Simulation summary

PET-MAD-S 1.6+D3(BJ) (machine-learned potential) predicts that triclinic C$_{22}$H$_{12}$S$_4$ in P$\bar{1}$ (remark: doubtful: it relaxed to a cell whose proportions differ from the given one's by over 8%) has a volume of 11 Å³ per atom. When it is measured, the volume is 10.92 Å³/atom (93 K, diffraction).
DFT-PBEsol gives triclinic Ag$_5$Cd$_2$ intermetallic in P$\bar{1}$ a volume of 17 Å³ per atom.
DFT (LDA) gives AgSn2Sb in R-3m a volume of 25 Å³ per atom.
DFT-PBEsol gives TaPd in P4/nmm (+3% biaxial strain in the (001) plane) a volume of 17 Å³ per atom.
HSE12 gives orthorhombic RhSn$_2$ intermetallic in Cmce (-1% uniaxial deformation along [100]) a volume of 20 Å³ per atom. Measurements on unstrained RhSn2 (I4/mcm) find a volume of 19.25 Å³/atom (diffraction).
DFT (r2SCAN) gives In3Ga2P5 in R-3m a volume of 19 Å³ per atom.
r²SCAN+D3(BJ) gives orthorhombic OF$_2$ in Pnma (remark: doubtful: the pseudopotential, basis or grid may have caused an error) a volume of 13 Å³ per atom.
MACE-MPA-0 (machine-learned potential) predicts that AgAlSe2 in Ama2 has a volume of 26 Å³ per atom. As measured, AgAlSe2 (I-42d) has a volume of 23.83 Å³/atom (diffraction).
rMS-RPBEl gives trigonal Au$_2$Al$_3$ intermetallic in P$\bar{3}$m1 a volume of 18 Å³ per atom.
hybrid DFT (HSE06) gives CdHg4SeTe4 in Imm2 (-2% biaxial strain in the (001) plane) a volume of 34 Å³ per atom.
DFT (r2SCAN) gives BaF2 in P63/mmc (at 16 GPa) a volume of 14 Å³ per atom. When BaF2 (Fm-3m) at ambient pressure is measured, the volume is 19.86 Å³/atom (diffraction).
DFT (LDA) gives cubic TiFe$_4$Ir intermetallic in F$\bar{4}$3m (parallel spins) a volume of 11 Å³ per atom.
DFT (r2SCAN) predicts that In2Ge2O7 in Fd-3m (+0.75% biaxial strain in the (111) plane) has a volume of 11 Å³ per atom. Experimentally, unstrained In2Ge2O7 (C2/m) has a volume of 12.73 Å³/atom (300 K, diffraction).
WC gives In2STe2 in Imm2 a volume of 32 Å³ per atom.
r²SCAN+D4 gives tetragonal Au$_2$InBi$_3$ intermetallic in P4/mmm a volume of 25 Å³ per atom.
DFT (r2SCAN) gives tetragonal FeGeAl in I4mm a volume of 13 Å³ per atom.
DFT-PBEsol gives BiSbSTe2 in Cm a volume of 30 Å³ per atom.
MEAM (force field) predicts that monoclinic NiPt intermetallic in P2/m (+1% uniaxial deformation along [001]) has a volume of 13 Å³ per atom.
CHGNet 0.3.0 (machine-learned potential) gives alpha-cristobalite SiO$_2$ in P4$_1$2$_1$2 a volume of 16 Å³ per atom. As measured, it has a volume of 14.11 Å³/atom (10 K, diffraction).
OFR2 gives Mg2RhAl in P63/mmc a volume of 17 Å³ per atom.
r²SCAN+D3(BJ) gives trigonal Ta$_2$SiSeTe in P3m1 (-1% uniaxial deformation along [1$\bar{1}$00]) a volume of 21 Å³ per atom.
DFT-PBEsol predicts that cubic LiMgCoPb intermetallic in F$\bar{4}$3m has a volume of 16 Å³ per atom.
hybrid DFT (HSE06) gives tetragonal Cs$_2$KSnOF$_5$ in I4mm a volume of 20 Å³ per atom.
DFT (r2SCAN) gives Ca₂HFBr₂ in P4̄m2, #115 a volume of 20 Å³ per atom.